Simulation summary

According to r2SCAN, PtB in P-3m1 has a resistivity times mean free path, ρλ (along c) of 96.42 10⁻¹⁶ Ω m².
According to PET-OMAD-S (machine-learned potential), Ba3BiO in Pm-3m has a bulk modulus of 38 GPa.
According to r2SCAN, Be2Se5Zn3 in R3m has a lowest optical phonon at the zone centre (negative if imaginary) of 42.59 cm⁻¹.
According to r2SCAN, ordered Cs0.5Rb0.5NaS in P4mm has a hole mass (harmonic mean over directions) of 1.376 m_e.
At the r2SCAN level, Al3CaGe in Cm shows a density of states within about 0.2 eV of the Fermi level of 0.455 states/eV per atom, a Drude plasma energy (mean over directions) of 5.345 eV and a resistivity times mean free path, ρλ (mean over directions) of 13.22 10⁻¹⁶ Ω m².
According to PET-OMAD-S (machine-learned potential), ordered Mg0.5Cd0.5O in R-3m (remark: without LO-TO splitting) has a highest zone-center phonon of 483 cm⁻¹.
According to PBEsol, ordered Rb0.5K0.5LiSe in P4mm (biaxially strained by +1.5% in the (110) plane) has a volume of 25.5 Å³ per atom.
According to PBEsol+D3(BJ), GaS in Pnnm (remark: doubtful: it includes the strain energy of another functional's geometry) has a formation energy of -0.71 eV per atom. Measurements on GaS (P63/mmc) find a formation enthalpy of -46.4 kcal/mol, or -1.01 eV/atom (298 K, combustion calorimetry).
At the r2SCAN level, Heusler GaNi2Ta shows a lowest optical phonon at the zone centre (negative if imaginary) of 140.3 cm⁻¹.
At the GAM level, CMgTi3 in Pm-3m shows a formation energy of -0.09 eV per atom.
At the rSCAN level, AsHfPTa in P-6m2 shows a calculated band gap of 0.00 eV.
According to HSE06, ordered Cd0.5Zn0.5SnSb2 in I-4 has a formation energy of -0.11 eV per atom.
According to HSE06, CoLaPdTi2 in I4mm has a lowest optical phonon at the zone centre (negative if imaginary) of 108.6 cm⁻¹.
At the MACE-MPA-0 (machine-learned potential) level, Au2SbTe in P-6m2 shows a lowest optical phonon at the zone centre (negative if imaginary) of 36.44 cm⁻¹.
At the HSE06 level, MnTe4Zn3 in P-42m shows a largest spin moment on one atom of 4.611 μB.
According to r²SCAN+D3(BJ), lithium gallium oxide in I-42d has a volume of 10.6 Å³ per atom. As measured, LiGaO2 (Pna21) has a volume of 10.75 Å³/atom (diffraction).